[GGA-PBEsol] Heusler ZrPd2In (110) surface, thickness t = 6.9 Å: surface energy = 1.51 J/m2
[r²SCAN] Ti4N (Pm-3m, no. 221), neutral V_N, N-rich limit, 35-atom supercell: defect formation energy = 4.51 eV
[GGA-PBEsol] CaAg3Ga3 (P21/m, no. 11): lattice constant a = 6.653 Å, lattice constant b = 4.359 Å, lattice constant c = 9.448 Å, density = 7.408 g/cm³, mean distance to the nearest neighbour = 2.683 Å, β of the conventional cell = 110.4 °
[GGA-PBEsol] MnFe2PdNi2 (110) surface (P4mm, no. 99), thickness t = 7.4 Å: mean distance to the nearest neighbour = 2.442 Å, distance between the film's outermost nuclei = 6.137 Å, shortest distance between two atoms = 2.356 Å
[r²SCAN] MgPb2SnSe4 (P-1): computed widest gap near the Fermi level = 0.619 eV, computed gap between filled and empty levels = 0.619 eV
[r2SCAN+D3(BJ)-ATM] TiNbMo4Ru2 (R-3m), (11-20) surface, 4.4 Å film: work function = 4.39 eV
[MACE-MPA-0 (machine-learned potential)] VPt2Ni (F222, no. 22): volume = 13.8 Å³/atom
[r²SCAN] Cs2ZrCl6 (111) surface (Fm-3m, no. 225), thickness t = 12.0 Å: ionization energy = 7.16 eV
[r2SCAN+SOC] Nb4AlC3 MAX phase, Sn_Al, 12.5% Sn-doped: density of states within about 0.4 eV of the Fermi level = 0.319 states/eV per atom
[r²SCAN] TaAu2Cu (110) surface (P4mm, no. 99), thickness t = 4.1 Å: computed band gap = 0.00 eV
[HSE] Rb3NiO2 (100) surface (P42/mnm, no. 136), thickness t = 12.5 Å: net moment = 0.17 μB/atom
[PET-OMat-S (machine-learned potential)] Co3Al4 (R-3m, no. 166): shear modulus (Hill average) = 84.13 GPa, Young's modulus (Hill average) = 211.5 GPa, elastic constant C11 = 270.8 GPa, elastic constant C12 = 93.51 GPa, elastic constant C13 = 81.24 GPa, elastic constant C33 = 252.4 GPa
[AM05] CrRh2Sn (I4/mmm, no. 139), neutral Rh_Sn, 32-site supercell (remark: doubtful: the average over energy may be far from the value at the Fermi level itself, and can even change the other way): density of states within about 0.4 eV of the Fermi level = 0.827 states/eV per atom
[HSE] Ca2IrAgC (P4/mmm, no. 123), neutral V_Ir, 30-site supercell: density of states within about 0.4 eV of the Fermi level = 0.278 states/eV per atom
[r²SCAN] YSc4InN6 (Pm, no. 6), Zr_Sc (site 2 of 4), on 1 of 16 sublattice sites: lattice constant a = 5.650 Å, lattice constant b = 3.255 Å, lattice constant c = 7.935 Å, mean distance from the doped site to its 6 nearest neighbours = 2.250 Å, change in volume per atom = 0.155 %
[r²SCAN] Hf3Co6B3SiGe2 (Fmm2, no. 42): mean distance from Ge to its 5 nearest neighbours = 2.274 Å
[r2SCAN+SOC] NbMo2Pt (P42/mmc, no. 131), neutral V_Nb, 32-site supercell: density of states within about 0.4 eV of the Fermi level = 1.010 states/eV per atom
[PET-MAD-S 1.6 (machine-learned potential)] In3Te2 (11-20) surface (R-3m, no. 166), thickness t = 6.5 Å: surface energy = 0.28 J/m2
[LDA] LaH2I (R-3m, no. 166): hole mass (harmonic mean over directions) = 1.186 m_e
[GGA-PBEsol] Zr6AgIn (Pm-3, no. 200), neutral V_Zr, 32-site supercell: density of states within about 0.4 eV of the Fermi level = 1.053 states/eV per atom
[r²SCAN] HfTaMn2 (P4/mmm, no. 123), Zr_Hf, on 1 of 8 sublattice sites: substitution energy = 0.26 eV
[GGA-PBEsol] Rb2HgO2 (110) surface (I4/mmm, no. 139), thickness t = 11.6 Å: electron affinity = 1.71 eV
[LDA] BaMgAsH (11-20) surface (P3m1, no. 156), thickness t = 9.0 Å: electron affinity = 2.71 eV
[HSE] Nb2TiVO8 (Imm2), (100) surface, 10.0 Å film (remark: doubtful: a label or description may not fit the structure that was computed): largest spin moment on one atom = 2.093 μB
[GGA-PBEsol] Sr2ZnNAs (P21/m, no. 11): elastic Debye temperature = 310.5 K
[HSE] Hg5S3Se2 (C2), (100) surface, 9.5 Å film: ionization energy = 6.30 eV
[HISS] Ba2CoNiGa4 (P-1, no. 2): computed band gap = 0.00 eV
[r2SCAN+SOC] LaNiGa3 (I4mm, no. 107), Ba_La, on 1 of 5 sublattice sites (remark: doubtful: it includes the strain energy of another functional's geometry): substitution energy = 1.55 eV
[HSE] Ti8C3N2 (C2/m), (110) surface, 15.4 Å film: computed band gap = 0.00 eV
[r²SCAN] VMn2Ga (Fm-3m) (remark: doubtful): net moment = 1.09 μB/atom; vs lab value: saturation moment per atom 0.47 μB (polycrystal, 5 K, magnetometry)
[HSE] Ca2MgO3 (P-3m1, no. 164), S_O (next to 3 Ca and 3 Mg), on 1 of 12 sublattice sites: substitution energy = 3.23 eV
[GGA-PBEsol] Mn2RuZnN (P4/mmm), neutral Ru vacancy, 40-atom cell, from the pure elements: defect formation energy = 0.58 eV